LDA run on ordered Hf0.5Ti0.5NbO4 (Pm), uniaxial strain ∥ [100]: +2.4% finished: calculated energy gap = 0.00 eV
RPBE run on ordered Cd0.5Zn0.5O (R3m), +3% biaxial strain in (10-10), no Poisson relaxation (remark: doubtful: so small a gap may close between the k-points) finished: calculated energy gap = 0.03 eV
GW (G₀W₀@PBEsol) run on β-PtO2 (Pnnm) finished: calculated energy gap = 1.06 eV; vs expt.: PtO2 (P-3m1): band gap 1.3 eV (film, optical)
revPBE run on ordered Mg0.5Zn0.5O (P3m1), uniaxial ε_[0001] = +3%, ε_⊥ = 0 finished: calculated energy gap = 1.78 eV; vs expt.: Mg0.5Zn0.5O (alloy): band gap 4.5 eV (film, metastable solid solution)
PBE run on ordered Sn0.25Si0.75 (Fmm2) (remark: doubtful: the gap is so narrow that the bands may be crossed or inverted) finished: calculated energy gap = 0.07 eV
HSE06+D3(BJ) run on CuBr (F-43m), with the lattice vectors of CuCl finished: calculated energy gap = 2.34 eV; vs expt.: unstrained CuBr (cubic, F-43m): band gap 2.94 eV (293 K)
PBEsol+D3 run on cristobalite SiO2 (P41212) finished: calculated energy gap = 5.69 eV; vs expt.: SiO2 (amorphous, fused silica): band gap 8.9 eV
GW (G₀W₀@PBEsol) run on ordered Sc0.5In0.5N (R-3m) finished: calculated energy gap = 2.98 eV
PBE run on Pt3Cu (Pmmm), pressurized to 5 GPa finished: calculated energy gap = 0.00 eV
HSE06 run on K3NaCuCl6 (R-3m) (remark: doubtful: the run may have ended in a false, metastable or unconverged electronic or spin state) finished: calculated energy gap = 0.00 eV
r2SCAN+rVV10 run on Zn2NCl (R3m), +2% biaxial strain in the (0001) plane finished: calculated energy gap = 0.33 eV; vs expt.: unstrained Zn2NCl (Pna21): band gap 3.21 eV
r2SCANh run on CoF2 (P42/mnm) finished: calculated energy gap = 3.69 eV
PBEsol run on Sc2InAl3N6 (Amm2), (001) plane strained biaxially by +1% finished: calculated energy gap = 0.68 eV
PBEsol run on Pb3Ti2SnO9 (P4mm), (100) plane strained biaxially by +2% finished: calculated energy gap = 1.61 eV
PBEsol run on MoVS3Te, ultrathin sheet, under an in-plane biaxial strain of +2.4% finished: calculated energy gap = 0.00 eV
MS2 run on InGaAlAs3 (Imm2) finished: calculated energy gap = 0.93 eV
HSE06@PBE run on Ga2AlAs3 (Imm2), uniaxial strain ∥ [010]: -0.8% finished: calculated energy gap = 1.60 eV
HSE06 run on ilmenite-type MgMnO3 (remark: not the ground state) finished: calculated energy gap = 3.79 eV
HSEsol run on ordered Mg0.25Zn0.75Te (Cm) finished: calculated energy gap = 2.15 eV; vs expt.: Mg0.25Zn0.75Te (alloy, F-43m): band gap 2.4 eV (UV-vis-NIR transmittance)
HSE06 run on ordered MgSn0.5Si0.5As2 (I-4) finished: calculated energy gap = 1.84 eV
GW (G₀W₀@PBEsol) run on ordered Ge0.25Si0.75 (P-4m2) finished: calculated energy gap = 0.83 eV
r2SCAN run on Ga6P4AsSb (Cm) finished: calculated energy gap = 0.49 eV
HSEsol run on Mg2HfGeO6 (R3) finished: calculated energy gap = 6.11 eV
PBE run on kesterite Cu2ZnSnSe4, pressurized to 0.5 GPa finished: calculated energy gap = 0.00 eV; vs expt.: Cu2ZnSnSe4 (kesterite, I-4) at ambient pressure: band gap 1.0 eV (approximate value)